PET-OMat-S+D3(BJ) (machine-learned potential) predicts that gallium arsenide has an atomic volume of 23 Å^3/atom. As measured, it has a volume of 22.59 Å³/atom (diffraction).
PBE predicts that ordered Sc0.5Al0.5N (space group P3m1) (-4.5% biaxial strain in the (0001) plane) has an atomic volume of 12 Å^3/atom.